First-principles data

r²SCAN+D3(BJ) gives C6Cl4O2 in P21/c (at 1.5 GPa) (remark: without LO-TO splitting) a highest Γ-point phonon frequency of 1716 1/cm. Experimentally, C6Cl4O2 (P21/c) at ambient pressure has a highest zone-centre phonon of 1690 cm⁻¹ (powder, FTIR absorption).
PET-OMat-S (machine-learned potential) predicts that cubic EuMg2La in Fm-3m (remark: without LO-TO splitting) has a highest Γ-point phonon frequency of 185 1/cm.
r2SCAN meta-GGA gives cubic UV2 in Fd-3m (uniaxial strain ε = +3% along [001]) (remark: without LO-TO splitting) a highest Γ-point phonon frequency of 322 1/cm.
SevenNet-l3i5+D3(BJ) (machine-learned potential) predicts that MgSn2ZnO4 in Imm2 (remark: without LO-TO splitting) has a highest Γ-point phonon frequency of 538 1/cm.
PET-MAD-S 1.6 (machine-learned potential) gives monoclinic HfTaV2C4 in C2/m (remark: without LO-TO splitting) a highest Γ-point phonon frequency of 730 1/cm.
PET-MAD-S 1.6 (machine-learned potential) gives monoclinic Au8Ba2Bi3Sb in Pm (remark: doubtful: it relaxed to a cell whose proportions differ from the given one's by over 8%; without LO-TO splitting) a highest Γ-point phonon frequency of 141 1/cm.
PET-MAD-S 1.6 (machine-learned potential) gives Li2PbF6 in P321 (remark: without LO-TO splitting) a highest Γ-point phonon frequency of 536 1/cm.
DFT (PBEsol) gives orthorhombic V5AlC2 in Immm (remark: without LO-TO splitting) a highest Γ-point phonon frequency of 645 1/cm.
PET-OMat-S (machine-learned potential) gives orthorhombic BaZn2Si in Pmmn (remark: without LO-TO splitting) a highest Γ-point phonon frequency of 245 1/cm.
PET-MAD-S 1.6 (machine-learned potential) predicts that cubic SrNbF6 in Fm-3m (remark: without LO-TO splitting) has a highest Γ-point phonon frequency of 608 1/cm.
PET-OMAD-S (machine-learned potential) gives trigonal GaB2N2P in P3m1 (remark: without LO-TO splitting) a highest Γ-point phonon frequency of 1100 1/cm.
WC gives MgTiGa2 in P4/mmm (remark: without LO-TO splitting) a highest Γ-point phonon frequency of 325 1/cm.
PET-OMat-S (machine-learned potential) predicts that tetragonal Fe4Ir2GaSi in P-4m2 (remark: without LO-TO splitting) has a highest Γ-point phonon frequency of 299 1/cm.
DFT (PBEsol) predicts that tetragonal FeV2InN in P4/mmm (remark: without LO-TO splitting) has a highest Γ-point phonon frequency of 619 1/cm.
EAM (force field) gives rhombohedral W3Co3Al2 in R32 (remark: without LO-TO splitting) a highest Γ-point phonon frequency of 310 1/cm.
SG4 gives orthorhombic CuAlTe2 in Pmn2_1 (remark: without LO-TO splitting) a highest Γ-point phonon frequency of 347 1/cm.
DFT (PBEsol) gives rhombohedral ZnAl2C in R-3m (remark: without LO-TO splitting) a highest Γ-point phonon frequency of 607 1/cm.
r2SCAN meta-GGA gives rhombohedral AgNCO in R3m (remark: without LO-TO splitting) a highest Γ-point phonon frequency of 2198 1/cm.
HSE06+D3(BJ) predicts that triclinic C6H3F5O3Se in P-1 (1 GPa) (remark: without LO-TO splitting) has a highest Γ-point phonon frequency of 3432 1/cm.
SevenNet-l3i5 (machine-learned potential) predicts that Sc2Ti2CdSb in I4mm (remark: without LO-TO splitting) has a highest Γ-point phonon frequency of 212 1/cm.
DFT (PBEsol) predicts that BaAgZn6 in P4/mmm (remark: without LO-TO splitting) has a highest Γ-point phonon frequency of 191 1/cm.
r2SCAN meta-GGA predicts that MnFe2Al in P4/mmm (remark: doubtful; without LO-TO splitting) has a highest Γ-point phonon frequency of 368 1/cm.
MACE-MPA-0 (machine-learned potential) gives rhombohedral LuAlB2O6 in R-3 (remark: without LO-TO splitting) a highest Γ-point phonon frequency of 1204 1/cm.
PET-OMat-S (machine-learned potential) predicts that rhombohedral BaCoCu2 in R-3m (remark: without LO-TO splitting) has a highest Γ-point phonon frequency of 237 1/cm.
DFT (PBEsol) gives tetragonal Rb2CdSnTe4 in I-42m (remark: without LO-TO splitting) a highest Γ-point phonon frequency of 189 1/cm.
PET-OMat-S (machine-learned potential) predicts that rhombohedral LiIBr2 in R-3m (remark: without LO-TO splitting) has a highest Γ-point phonon frequency of 205 1/cm.
SevenNet-l3i5 (machine-learned potential) gives cubic MgMnAu2 in Fm-3m (remark: without LO-TO splitting) a highest Γ-point phonon frequency of 227 1/cm.
DFT (PBEsol) predicts that cubic MnCu3Te4 in P-43m (remark: without LO-TO splitting) has a highest Γ-point phonon frequency of 229 1/cm.
DFT (PBEsol) gives YMnRh2 in P4/mmm (remark: without LO-TO splitting) a highest Γ-point phonon frequency of 226 1/cm.
MACE-MPA-0 (machine-learned potential) predicts that monoclinic Au7Cu2In2 in C2/m (remark: without LO-TO splitting) has a highest Γ-point phonon frequency of 188 1/cm.
MACE-MPA-0 (machine-learned potential) predicts that Fe2PtNi3 in R-3m (remark: without LO-TO splitting) has a highest Γ-point phonon frequency of 273 1/cm.
PET-OMat-S+D3(BJ) (machine-learned potential) gives hexagonal InAs in P6_3mc (in the InSb lattice) (remark: without LO-TO splitting) a highest Γ-point phonon frequency of 157 1/cm. Experiment gives unstrained InAs (F-43m) a highest zone-centre phonon of 215 cm⁻¹ (polycrystal, far-infrared reflectivity).